According to r2SCAN+rVV10, S6 Sn2 Zr1 [P3̄1c] has a calculated electronic band gap of 0.8 eV.

At the DFT (PBEsol) level, La1 P4 Sc1 Y2 [Imma] (Imma-ordered, unlike-pair fraction 62%) shows a calculated electronic band gap of 0.0 eV.

At the hybrid DFT (HSE06) level, O1 Zr3 [R3̄c] (+1% isotropic strain within the (112̄0) plane) shows a calculated electronic band gap of 0.0 eV.

According to PBEsol+DMFT, Ag3 Ni2 Y3 [P6̄2m] has a calculated electronic band gap of 0.0 eV.

At the DD-RSH-CAM level, ordered Ga₀.₄Al₀.₆N [Imm2] (applied [001]–[100] shear of +6.75%) shows a calculated electronic band gap of 4.9 eV. When Ga0.4Al0.6N (alloy, P63mc) is measured, the band gap is 5.0 eV (film, 10 K, band-edge photoluminescence peak).

According to hybrid DFT (HSE06), Au1 Sn1 Zn2 [P4/mmm] (at the lattice parameters of AuZn₂Ag) has a calculated electronic band gap of 0.0 eV.

At the DFT (PBEsol) level, Mo1 S1 Se3 Sn1 [Pm] shows a calculated electronic band gap of 0.0 eV.

According to PBE0, Bi1 In1 S3 Sb2 Te3 [Pm] has a calculated electronic band gap of 1.1 eV.

According to r2SCAN+rVV10, Pb3CdS2Se2 [R3m] (-2.25% biaxial strain in the (11-20) plane) has a calculated electronic band gap of 0.7 eV.

At the WC level, CaPbSn2O6 [Fm-3m] shows a calculated electronic band gap of 1.5 eV.

According to HSE12s, Br4 C1 [C2/c] (under an applied pressure of 8 GPa) has a calculated electronic band gap of 3.6 eV.

According to DFT (r2SCAN), Hg1 Mg2 S4 Zn1 [R3m] (R3m-ordered, unlike-pair fraction 30%) has a calculated electronic band gap of 1.4 eV.

According to PBEsol+DMFT, Pt5Ni2 [I4/mmm] has a calculated electronic band gap of 0.0 eV.

At the hybrid DFT (HSE06) level, In5Ga3P4As4 [R3m] shows a calculated electronic band gap of 0.7 eV.

At the hybrid DFT (HSE06) level, K2 Ni1 O4 Pb1 [P2/m] (non-spin-polarized) shows a calculated electronic band gap of 0.5 eV.

According to hybrid DFT (HSE06), wurtzite GaSb (at the lattice parameters of AlSb) has a calculated electronic band gap of 0.4 eV. Measurements on GaSb (P63mc) find a band gap of 0.84 eV (nanostructure, monochromated valence EELS onset).

At the DFT (r2SCAN) level, Hf1 O9 Sr3 Ta2 [P3̄m1] shows a calculated electronic band gap of 0.0 eV.

According to DFT (PBEsol), C2 Cs1 Cu1 [P4₂/mmc] has a calculated electronic band gap of 1.6 eV.

At the HSE12 level, S [Pnnm] (under biaxial strain of +2.4% in the (010) plane, other dimensions fixed) shows a calculated electronic band gap of 3.6 eV. Measurements on unstrained S (native sulfur, Fddd) find a band gap of 2.6 eV (approximate).

According to DFT (PBEsol), Ag1 Au2 Cs1 Se2 [C2/m] (+0.8% isotropic strain within the (001) plane) has a calculated electronic band gap of 1.4 eV.

At the DD-PBE0 level, C5H16N2O10P2 [P-1] (at 1 GPa) shows a calculated electronic band gap of 7.5 eV.

According to HSEsol, Fe3 Ni2 Pt1 [Pmma] has a calculated electronic band gap of 0.0 eV.

At the hybrid DFT (HSE06) level, In3AlN2As2 [P3m1] shows a calculated electronic band gap of 0.0 eV.

According to revTPSS, Ge2 Se3 Sr1 [Immm] has a calculated electronic band gap of 0.9 eV.

According to DFT (r2SCAN), Au1 Hf1 Ni2 Zr1 [Cmmm] (+1% isotropic strain within the (001) plane) has a calculated electronic band gap of 0.0 eV.

At the hybrid DFT (HSE06) level, Al4 Ga3 In1 N8 [P3m1] (uniaxial [0001] strain of +0.75%) shows a calculated electronic band gap of 2.5 eV.

At the DFT (r2SCAN) level, Nb3Mn5Co3Al [P3m1] shows a calculated electronic band gap of 0.0 eV.

According to GW (G₀W₀@HSE06), SiO2 [P6222] has a calculated electronic band gap of 9.3 eV. When SiO2 (phase not stated) is measured, the band gap is 8.6 eV.

At the vdW-DF2 level, Al3 Cu3 Rh1 [R3m] shows a calculated electronic band gap of 0.0 eV.

According to DFT (PBEsol), Cr1 N6 Ru3 Ta2 [C2/m] has a calculated electronic band gap of 0.0 eV.

At the DFT (r2SCAN) level, Li1 Na1 S4 Sb1 Sc1 [P2/m] shows a calculated electronic band gap of 1.6 eV.

According to TM, Li3 O4 Sb1 [I4/mmm] (at the lattice parameters of Li₃UO₄) has a calculated electronic band gap of 1.7 eV.